First-principles data

LaYCo2O6 [R32] | CHGNet 0.3.0 (machine-learned potential) | highest Γ-point phonon frequency of the simulation cell: 433.6 1/cm
Pd2Pt4Ge3 [Amm2] | DFT-PBE | atomic volume: 15.8 A^3/atom
dimanganese boride (Mn₂B) [I4/mcm], (101) surface plane, 8.0 Å film | DFT-PBE (remark: doubtful) | mean nearest-neighbor separation: 2.085 Å | slab thickness d between the centres of the outermost atoms: 6.678 Å | closest atom–atom distance: 1.972 Å
TiMo [Cmmm], (010) surface plane, 4.6 Å film | WC | WF: 4.68 eV
GeSi2 [P1], As substituting for Ge (next to 1 Ge and 3 Si), 1 in 8 | DFT-PBEsol | cell parameter a: 3.895 Å | lattice constant b: 6.739 Å | lattice parameter c: 10.26 Å | mean distance between the dopant and its 4 nearest neighbours: 2.446 Å | volume change per atom: -0.284 %
MoMnCo₂P₂ [Pmn2₁] | DFT-r2SCAN | DOS near E_F (about ±0.4 eV): 0.492 states/eV per atom | DOS spin polarization near E_F: -2.04 % | highest spin magnetic moment among all atomic sites: 3.241 Bohr magnetons
HfZrN₂ [P6̄m2] | PET-MAD-S 1.6 (machine-learned potential) | formation energy from the elements: -1.95 eV/atom
titania (TiO₂), thin film exposing the (110) face, about 10 Å thick, with S for the outermost O | DFT-PBEsol | DOS near E_F (about ±0.2 eV): 0.178 states/eV per atom | DOS spin polarization near E_F: 28.82 % | highest spin magnetic moment among all atomic sites: 0.190 Bohr magnetons
TaNbRu₂ [P4/mmm], (110) surface plane, 4.3 Å film | DFT-PBEsol | WF: 4.44 eV
Al₂PAs [Pmn2₁], (110) surface plane, 6.8 Å film | HSE06@PBE | IP: 6.02 eV
Al₂PSb [R3m], (112̄0) surface plane, 4.1 Å film | DFT-PBEsol | CBM depth below vacuum: 3.77 eV
InAlAsSb [R3m] | DFT-PBE | DOS near E_F (about ±0.4 eV): 0.069 states/eV per atom
titanium monosilicide (TiSi), thin film exposing the (100) face, about 11 Å thick, with Hf for the outermost Ti | DFT-r2SCAN | WF: 3.48 eV
indium monosulfide (InS) [C2/m], two-dimensional crystal, 3 layers | PBE+D3(BJ) | mean nearest-neighbor separation: 2.559 Å | vertical distance between the top and bottom atoms: 11.47 Å | mean layer spacing: 4.232 Å
alpha-cristobalite silicon dioxide | DFT-PBE | calculated bandgap: 5.50 eV [experimental value: SiO2 (amorphous): band gap 8.8 eV (photoconductivity threshold taken as the gap)]
PbI2, Tl substituting for Pb in a sheet, 1 in 12 | PET-OMat-S (machine-learned potential) | ΔE_sub: 0.50 eV
BaGa₅ [P6/mmm] | SevenNet-0 (machine-learned potential) | formation energy from the elements: -0.33 eV/atom
titanium (Ti) [P6/mmm] | DFT-PBEsol | DOS near E_F (about ±0.2 eV): 1.005 states/eV per atom | mean Fermi speed: 2.206 10⁵ m/s
TiPtSi₂ [Pmn2₁] | DFT (LDA) | DOS near E_F (about ±0.4 eV): 0.432 states/eV per atom
YCBr [C2/m], neutral Cᵢ, 24-atom cell | vdW-DF-cx | DOS near E_F (about ±0.4 eV): 0.148 states/eV per atom
W₄S₅SeTe₂ [Cm] | vdW-DF-cx | calculated max. energy gap near E_F: 0.448 eV | calculated HOMO-LUMO gap: 0.448 eV
CuAlCr4S8 [I-4m2] | r2SCAN+rVV10 | highest spin magnetic moment among all atomic sites: 2.758 Bohr magnetons [experimental value: CuAlCr4S8 (orthorhombic distorted breathing pyrochlore, Imm2): ordered moment 2.2 μB (for Cr, 2 K, powder neutron diffraction)]
LiFe₆Si₄ [R3̄m] | PET-OMat-S (machine-learned potential) | formation energy from the elements: -0.34 eV/atom
Bh-ordered CoPt, (112̄0) surface plane, 6.7 Å film | MACE-MPA-0 (machine-learned potential) | surface energy γ: 2.01 J m-2